First-principles data

HSE06 run on In5AlP6 (space group C2), Sn substituting for P (site 3 of 3), 1 in 18 finished: calculated widest gap near the Fermi level = 1.167 eV, calculated gap between filled and empty levels = 0.000 eV
HSE06 run on Sn2Sb2STe4 (space group No. 164), Se-on-Te substitution (6-fold site), site fraction 1/16 finished: calculated widest gap near the Fermi level = 0.369 eV, calculated gap between filled and empty levels = 0.369 eV
r²SCAN+D4 run on Cd4Hg3Se2Te5 (space group No. 1), neutral vacancy on the Te sublattice (site 5 of 5), 28-atom simulation cell finished: calculated widest gap near the Fermi level = 0.874 eV, calculated gap between filled and empty levels = 0.874 eV
HSE06 run on CdGa2SiO6 (space group P-3m1), neutral Cd vacancy, 40-atom cell finished: calculated widest gap near the Fermi level = 1.021 eV, calculated gap between filled and empty levels = 0.000 eV, net spin moment of the cell = 2 μB, largest spin moment on one atom = 0.248 μB
PBEsol run on BiRhBr6, neutral vacancy on the Rh sublattice in a sheet, 32-atom simulation cell finished: calculated widest gap near the Fermi level = 1.417 eV, calculated gap between filled and empty levels = 0.035 eV
B1WC run on LiNbO3-type zinc metastannate (space group No. 161) finished: calculated widest gap near the Fermi level = 2.843 eV, calculated gap between filled and empty levels = 2.843 eV [observed: band gap = 3.4 eV]
v2-sregTM run on TlSnBr3 (space group No. 63) finished: calculated widest gap near the Fermi level = 1.834 eV, calculated gap between filled and empty levels = 1.834 eV
HSE03 run on BiNbO4 (space group C2/c), W substituting for Nb, 1 in 4 finished: calculated widest gap near the Fermi level = 1.917 eV, calculated gap between filled and empty levels = 1.007 eV, net spin moment of the cell = 1 μB, largest spin moment on one atom = 0.743 μB [observed: undoped BiNbO4 (Pnna): band gap = 3.08 eV (powder, diffuse reflectance)]